First-principles data

α-titanium [P63/mmc], uniaxial strain ε = +1% along [0001] by DFT-PBEsol -> phonon-induced electrical resistivity parallel to the basal plane at 300 K 47.88 μΩ cm, ρ_ph(300 K) along c 45.15 μΩ cm, EPC constant λ 0.562, conduction-electron mean free path at 300 K 2.762 nm [observed: unstrained Ti (P63/mmc): resistivity 48 μΩ cm (single crystal, along c, 273 K), electron–phonon coupling constant 0.38 (empirical, from tunnelling, Tc and specific heat); unstrained Ti (hexagonal, P63/mmc): resistivity 45.4 μΩ cm (single crystal, in the basal plane, 298 K)]